DFT results

MACE-MPA-0 (machine-learned potential) predicts that SnGe2SiO8 (P2/m, #10) (remark: without LO-TO splitting) has a highest phonon wavenumber at q = 0 (without LO–TO splitting) of 807 1/cm.

PBE predicts that MoGeSi (I4mm, #107) ((001) plane strained biaxially by +1%) has a perpendicular strain ε_⊥ along the (001) normal of -0.403 %.

r2SCAN+rVV10 predicts that SbNiS3 (C2/m, #12) has an average volume per atom of 19.2 Å^3/atom.

PET-MAD-S 1.6 (machine-learned potential) predicts that Al4Ga3YN8 (Pm, #6) has a B_0 of 182 GPa.

PBEsol gives Ti7C3N4 (I4mm, #107) ((001) plane strained biaxially by +3%) a perpendicular strain ε_⊥ along the (001) normal of -1.247 %.

In the lab, SiC (phase not stated) shows a formation enthalpy of -65.3 kJ/mol (298 K, marked uncertain). vdW-DF-C09 gives rocksalt SiC a ΔH_f of 0.39 eV/atom.

When unstrained MnPd (P4/mmm) is measured, the band gap is 0 eV (metallic, no gap). PBE gives B2 MnPd (Pm-3m) (+2% uniaxial strain along [001]) a calculated VBM–CBM gap of 0.00 eV.

optB88-vdW gives GeO2 (C2/c) (remark: doubtful) a hole conductivity effective mass (directional harmonic mean) of 5.019 mₑ.

PBEsol predicts that Mg2OsH6 (Fm-3m) (+3% biaxial strain in the (111) plane) has a static dielectric constant of 19.4.

LDA gives Hf2ZnMgO6 (R3, #146) a ΔH_f of -3.19 eV/atom.

PBE gives Ti2CdN2 (P4mm) a ΔH_f of -0.84 eV/atom.

As measured, Sb2Te3 (R-3m) has a volume of 31.97 Å³/atom (302 K, diffraction). PBE+D3(BJ) gives Sb2Te3 (R-3m) an average volume per atom of 31.5 Å^3/atom.